Crystal & Space group & System & Functional & Remark & Result & experiment \\
\hline
NaHSe & C2/m & - & DFT-LDA & doubtful: it relaxed to a cell whose proportions differ from the given one's by over 8% & ΔE$_f$ -0.55 eV per atom & NaHSe (phase not stated): formation enthalpy = -27.8 kcal/mol (298 K) \\
BaSrIrMg & R3m & under biaxial strain of +2.4% in the (0001) plane, other dimensions fixed & DFT (PBEsol) & doubtful & Fermi-surface average of v$_F$ 3.567 10⁵ m/s & - \\
CdHg$_2$S$_2$Se & Cmc2$_1$ & P = 3 GPa & hybrid DFT (HSE06) & - & theoretical lowest direct band-gap energy E$_{dir}$ 0.912 eV & - \\
CaMnSb$_2$ & P4/nmm & +1.5% (001) biaxial strain & DFT (PBEsol) & - & theoretical VBM–CBM gap 0.00 eV & - \\
CaZrSeO$_6$ & P312 & - & M06 & - & theoretical lowest direct band-gap energy E$_{dir}$ 4.890 eV & - \\
KNiO$_6$I & P312 & - & DFT (r2SCAN) & doubtful: two programs disagree under PBEsol & median photon energy of the optical transitions 4.032 eV & - \\
NaFeH3 & P63/mmc & spins up-down-up-down & DFT (PBEsol) & - & max. atomic spin moment m$_s$ 0.000 μ_B & - \\
Ti$_2$Ag$_3$ & Cmcm & - & EAM (force field) & - & lowest optical phonon frequency at Γ (imaginary shown as negative) 70.72 cm-1 & - \\
zircon-type GdVO$_4$ & - & +1% [110] uniaxial strain & DFT (PBEsol) & - & volume per atom 13.6 Å3/atom & unstrained GdVO4 (I41/amd): volume = 13.86 Å³/atom (293 K, diffraction) \\
MnCu4In3 & P3m1 & on the lattice of AgCu4In3 & PBEsol+DMFT & - & largest screened d-shell local moment in the paramagnetic phase 3.808 μ_B; largest unscreened (instantaneous) d-shell local moment 3.896 μ_B & - \\
SrNiGa$_6$ & P4/mmm & keeping the CaNiGa$_6$ lattice & r²SCAN+SOC & - & density of electronic states g(E) within roughly 0.2 eV on either side of the Fermi level 0.241 states/eV per atom & - \\
hcp Li & P6$_3$/mmc & - & r²SCAN-L & - & theoretical VBM–CBM gap 0.00 eV & Li (bcc, Im-3m): band gap = 0 eV (a metal, no gap) \\
CeHI$_2$ & R3m & - & r²SCAN+D3(BJ) & - & total magnetic moment per atom 0.25 Bohr magnetons per atom & - \\
IrAgNi$_2$Al$_4$ & R$\bar{3}$m & - & rSCAN & - & density of electronic states g(E) within roughly 0.2 eV on either side of the Fermi level 0.328 states/eV per atom & - \\
AgNi$_2$IO$_6$ & R3 & under biaxial strain of +2% in the (0001) plane, other dimensions fixed & DFT (PBEsol) & not the ground state & total magnetic moment per atom 0.40 Bohr magnetons per atom & - \\
SrNiH$_6$ & R$\bar{3}$m & - & rMS-RPBEl & - & volume per atom 9.9 Å3/atom & - \\
BiAs$_2$GaSe$_2$Te$_4$ & Pm & - & hybrid DFT (HSE06) & - & theoretical VBM–CBM gap 0.31 eV & - \\
CsKSn2As2 & P3m1 & - & WC & - & hole eff. mass (directional harmonic avg.) 0.277 mₑ & - \\
Hf$_4$TiMo & Amm2 & P = 8 GPa & HSE12s & - & density of electronic states g(E) within roughly 0.2 eV on either side of the Fermi level 0.779 states/eV per atom & - \\
In$_3$ScO$_6$ & R$\bar{3}$ & - & LAK & - & hole eff. mass (directional harmonic avg.) 2.215 mₑ & - \\
GdZnSi & P$\bar{6}$m2 & - & SCAN+rVV10 & - & density of electronic states g(E) within roughly 0.2 eV on either side of the Fermi level 0.358 states/eV per atom; Fermi-surface average of v$_F$ 5.498 10⁵ m/s; spin polarization near the Fermi level -15.02 %; max. atomic spin moment m$_s$ 6.997 μ_B & - \\
InAlN$_2$ & Pca2$_1$ & - & PBE0 & - & theoretical lowest direct band-gap energy E$_{dir}$ 3.402 eV & Al0.5In0.5N (alloy, wurtzite, P63mc): optical gap = 2.56 eV (film, sputtered on sapphire, degenerate n-type 10^20-10^21 cm-3, Burstein-Moss shifted) \\
cubic WC & - & - & BLYP & - & volume per atom 11.0 Å3/atom & WC (P-6m2): volume = 10.38 Å³/atom (diffraction) \\
Li$_2$InGaSSe$_3$ & P1 & - & hybrid DFT (HSE06) & - & ΔE$_f$ -1.05 eV per atom & - \\
Rb$_2$NbSeCl$_5$ & I4mm & - & PET-MAD-S 1.6 (machine-learned potential) & without LO-TO splitting & highest Γ-point phonon frequency 347 cm-1 & - \\
Sc$_2$VAlO$_6$ & R3 & - & DFT (r2SCAN) & - & lattice parameter a 5.141 angstrom; lattice constant c 13.54 angstrom; ρ$_{calc}$ 4.241 g/cm³; average nearest-neighbor distance 1.955 angstrom & - \\
Co$_2$Ag$_2$Cu$_3$ & R3m & P = 9 GPa & DFT-LDA & - & total magnetic moment per atom 0.42 Bohr magnetons per atom & - \\
SrMoF$_6$ & Fm$\bar{3}$m & - & DFT (r2SCAN) & - & ΔE$_f$ -3.26 eV per atom & - \\
Sn6GeC5 & P3m1 & - & DFT (PBEsol) & - & volume per atom 17.9 Å3/atom & - \\
SnP & R-3m & - & WC & - & density of electronic states g(E) within roughly 0.2 eV on either side of the Fermi level 0.070 states/eV per atom & - \\
Fe$_3$Cu$_2$ & P$\bar{3}$m1 & - & MACE-MPA-0 (machine-learned potential) & - & bulk modulus 128 GPa & - \\
Mg2SnS4 & I-42m & - & GLLB-SC & - & conduction-band effective mass 0.46 mₑ & - \\